HSE06@PBE gives CdSr3F8 (C2/m) a calculated band gap of 7.13 eV.
PBE gives A15 SnV3 (No. 223) (ε_biax = +1.5% in the (001) plane) a calculated band gap of 0.00 eV. Experimentally, unstrained SnV3 (Pm-3n) has a band gap of 0 eV (a metal, no gap).
RPBE gives MoZrS4 (No. 187) (uniaxial [11-20] strain of -0.75%) a calculated band gap of 0.00 eV.
AM05 predicts that Fe2Mn (No. 69) has a calculated band gap of 0.00 eV.
LDA gives CdSnSeTe (P3m1) (on the lattice of CdZnSeTe) a calculated band gap of 0.00 eV.
PBE gives Hf2SrBaS6 (No. 187) (in the unit cell of BaSrV2S6) a calculated band gap of 0.00 eV.
GFN1-xTB (tight binding) predicts that beta-silicon carbide (at 4 GPa) has a calculated band gap of 1.92 eV. Measurements on SiC (3C, F-43m) at ambient pressure find a band gap of 2.2 eV (bulk).
WC gives NbNaN2 (No. 166) (ε_biax = +1% in the (0001) plane) a calculated band gap of 1.04 eV.
rev-vdW-DF2 gives NbGe2Sb (No. 156) (in the unit cell of VGe2Sb) a calculated band gap of 0.00 eV.
PBE predicts that AlInCu2O4 (No. 164) has a calculated band gap of 0.60 eV.
HSE06 predicts that iron antimonate (FeSbO4) (No. 65) (uniaxial [010] strain of -1.2%) has a calculated band gap of 3.20 eV.
r²SCAN+rVV10 predicts that a free-standing 2D crystal of Mo3TaS8 (in the unit cell of TaMo3Se8) has a calculated band gap of 0.00 eV.
rVV10 gives beta-quartz silica a calculated band gap of 5.13 eV. Experimentally, SiO2 (phase not stated) has a band gap of 8.8 eV.
PBE+D3(BJ) predicts that ordered CuS0.5Se0.5 (No. 156) (ε_biax = -3% in the (100) plane) has a calculated band gap of 0.00 eV.
revPBE gives MgZnO2 (R-3m) (-3% uniaxial strain along [0001], other dimensions held) a calculated band gap of 2.96 eV. Measurements on Mg0.5Zn0.5O (alloy) find a band gap of 4.5 eV (film).
PBE gives brookite titanium dioxide (ε_biax = +0.8% in the (010) plane) a calculated band gap of 2.40 eV. Measurements on unstrained TiO2 (brookite, Pbca) find a band gap of 2.96 eV.
r²SCAN0 gives Ge4Bi3SbTe10 (No. 6) (remark: doubtful) a calculated band gap of 1.40 eV.
revPBE+D3(BJ) gives Li3Cl2Br (P-6m2) a calculated band gap of 4.98 eV.
LDA predicts that SnMoS4 (No. 115) has a calculated band gap of 0.00 eV.
HSE06@PBE gives NbTaLi2O6 (No. 123) a calculated band gap of 3.51 eV.
WC gives Cu3CTe (Amm2) a calculated band gap of 0.00 eV.
r2SCAN gives lead scandium niobate (Pb2ScNbO6) (No. 38) a calculated band gap of 3.01 eV. Experimentally, Pb2ScNbO6 (alloy, Pm-3m) has a band gap of 3.2 eV (optical absorption edge).
PBE gives NaAu2 (Fd-3m) (-1.5% biaxial strain in the (001) plane) a calculated band gap of 0.00 eV.
B3LYP predicts that MgCd3Zn4O8 (Pm) (+2.25% uniaxial strain along [001]) has a calculated band gap of 2.15 eV.
r2SCAN predicts that h-Al2Ti (uniaxial strain ∥ [001]: +2.25%, transverse dimensions constant) has a calculated band gap of 0.00 eV.
PBEsol gives Sn3Zr2TiO9 (Amm2) a calculated band gap of 1.95 eV.
HSE06@PBE gives alpha-quartz beryllium fluoride (No. 152) (ε_biax = +0.75% in the (0001) plane) a calculated band gap of 10.64 eV.
optB88-vdW predicts that ordered Sn0.3Ge0.4Si0.3 (No. 8) (ε_biax = +0.8% in the (100) plane) has a calculated band gap of 0.00 eV.
GLLB-SC predicts that wurtzite zinc sulfide (+2% biaxial (0001) strain at constant perpendicular cell length) has a calculated band gap of 3.55 eV. Experiment gives unstrained ZnS (2H, P63mc) a band gap of 3.91 eV (2 K, gap at Gamma).
r²SCAN+rVV10 gives Zr2TiMoSe8 (P2/m) a calculated band gap of 0.00 eV.
GW (G0W0 from PBE) predicts that TiHf2GeO8 (No. 8) has a calculated band gap of 5.14 eV.
HSE06 gives cubic PbTiO3 (Pm-3m) (at 5 GPa) a calculated band gap of 2.66 eV.